First-principles data

PBEsol predicts that Na6LiAgS4 (C2/m) has an average volume per atom of 22.8 Å^3/atom.
SevenNet-0 (machine-learned potential) predicts that α-Sn has an average volume per atom of 36.6 Å^3/atom. Measurements on it find a volume of 34.19 Å³/atom (diffraction).
PBE gives PbSn4Se5 (I4/mmm) an average volume per atom of 28.5 Å^3/atom.
PBE gives In₂Ga₃NAs₄ (R3m, No. 160) an average volume per atom of 23.5 Å^3/atom.
PBEsol predicts that TiO₂-II (Pbcn, No. 60) (+1% uniaxial strain along [001]) has an average volume per atom of 10.2 Å^3/atom. Experimentally, unstrained TiO2 (P42/mnm) has a volume of 10.38 Å³/atom (diffraction).
GFN1-xTB (tight binding) predicts that Ga₃Al₃P₅As (Pmm2, No. 25) (+1% uniaxial strain along [100]) has an average volume per atom of 22.1 Å^3/atom.
r²SCAN gives ordered ZnS₀.₅Se₀.₅ (P3m1, No. 156) (-3.6% biaxial strain in the (0001) plane) an average volume per atom of 20.1 Å^3/atom.
PET-OMAD-S (machine-learned potential) predicts that AuHg₃ (Pm3̄m, No. 221) has an average volume per atom of 20.4 Å^3/atom.
GFN1-xTB (tight binding) gives ordered Ga₁.₅Al₀.₅O₃ (R3, No. 146) an average volume per atom of 10.3 Å^3/atom.
SevenNet-l3i5 (machine-learned potential) gives ordered Hg₀.₄Zn₀.₆O (R3m, No. 160) an average volume per atom of 14.5 Å^3/atom.
r²SCAN+rVV10 predicts that cubic BaZrO3 (Pm-3m) has an average volume per atom of 14.8 Å^3/atom. In experiments on BaZrO3 (Pm-3m), the volume is 14.73 Å³/atom (diffraction).
SevenNet-l3i5 (machine-learned potential) gives CoCuSn₈ (C222, No. 21) an average volume per atom of 23.7 Å^3/atom.
PET-OMat-S (machine-learned potential) predicts that BaSrAl₇Ge (P4mm, No. 99) (+3% biaxial strain in the (001) plane) has an average volume per atom of 23.6 Å^3/atom.
r²SCAN gives alpha-SnCN₂H₅I₃ (Amm2, No. 38) an average volume per atom of 21.7 Å^3/atom. When it is measured, the volume is 21.13 Å³/atom (340 K, diffraction).
PET-OMAD-S (machine-learned potential) predicts that ZnSnAsSb (R3m, No. 160) (-2% uniaxial strain along [1-100]) has an average volume per atom of 27.5 Å^3/atom.
MACE-MPA-0 (machine-learned potential) gives FeF₂ (P4₂/mnm, No. 136) an average volume per atom of 12.9 Å^3/atom. In experiments on it, the volume is 12.16 Å³/atom (diffraction).
PBEsol predicts that ScAl3N4 (Pm) has an average volume per atom of 11.3 Å^3/atom.
r²SCAN predicts that TaAs (Fm3̄m, No. 225) has an average volume per atom of 18.1 Å^3/atom.
GFN1-xTB (tight binding) predicts that fcc Cu has an average volume per atom of 14.0 Å^3/atom. Measurements on it find a volume of 11.58 Å³/atom (diffraction).
PET-OMAD-S (machine-learned potential) predicts that FeB-type HfSi (Pnma) has an average volume per atom of 16.7 Å^3/atom. In experiments on it, the volume is 16.97 Å³/atom (diffraction).
PBE predicts that wurtzite InSb (+2.4% biaxial strain in the (11-20) plane) has an average volume per atom of 37.3 Å^3/atom. Measurements on unstrained InSb (F-43m) find a volume of 33.85 Å³/atom (diffraction).
PBEsol gives PbSi₃C₂Ge₂ (R3m, No. 160) an average volume per atom of 16.2 Å^3/atom.
PBE+D3(BJ) gives ordered Hf₀.₅Zr₀.₅S₂ (P3̄m1, No. 164) (-1.5% uniaxial strain along [1-100]) an average volume per atom of 21.4 Å^3/atom.
PET-MAD-S 1.6 (machine-learned potential) gives ordered Ta₀.₅Nb₀.₅As₀.₅P₀.₅ (Imm2, No. 44) (-1.6% biaxial strain in the (100) plane) an average volume per atom of 16.4 Å^3/atom.
rSCAN gives CoFe (Pm3̄m, No. 221) (-2% uniaxial strain along [111]) an average volume per atom of 11.2 Å^3/atom. Experiment gives unstrained CoFe (Pm-3m) a volume of 11.66 Å³/atom (diffraction).
r²SCAN predicts that wurtzite GeC (P6₃mc, No. 186) (started as wurtzite) has an average volume per atom of 11.9 Å^3/atom.
PBE+D3(BJ) gives ordered P₂Se₀.₅S₂.₅ (Cm, No. 8) (at 1 GPa) an average volume per atom of 18.4 Å^3/atom.
LDA predicts that 1T-NbSe₂ (P3̄m1, No. 164) has an average volume per atom of 20.6 Å^3/atom. In experiments on NbSe2 (P-6m2), the volume is 22.24 Å³/atom (diffraction).
MACE-MPA-0 (machine-learned potential) predicts that TiHf₂NbO₈ (P2, No. 3) has an average volume per atom of 13.5 Å^3/atom.
LDA predicts that CuAlTe2 (P3m1) has an average volume per atom of 26.1 Å^3/atom.
PBE predicts that ordered Cd₀.₅Zn₀.₅Se₀.₅Te₀.₅ (R3m, No. 160) (+0.8% biaxial strain in the (0001) plane) has an average volume per atom of 29.7 Å^3/atom.
r²SCAN gives RuIn₃ (P4₂/mnm, No. 136) (-1.5% uniaxial strain along [001]) an average volume per atom of 22.4 Å^3/atom.